{"compound": "MgCd3", "space_group": "Pm-3m, cubic", "method": "DFT (PBE)", "volume [Å³ per atom]": 22, "lab value": "MgCd3 (P63/mmc): volume 21.22 Å³/atom (diffraction)"}
{"compound": "BiSbTe3", "space_group": "P21/m", "system": "sheet, 2 layers", "method": "HSE06@PBE", "computed Eg^dir [eV]": 0.870}
{"compound": "beta-mercury sulfide(110) slab", "system": "film thickness 16.6 Å", "method": "DFT (PBEsol)", "IP [eV]": 5.5, "lab value": "HgS (phase not stated): ionisation energy 5.9 eV (photoelectric threshold)"}
{"compound": "rock salt titanium nitride", "system": "point defect W_Ti, sublattice concentration 1/16", "method": "TPSS", "near-Fermi-level density of states (DOS, window half-width ≈ 0.4 eV) [states/eV per atom]": 0.415}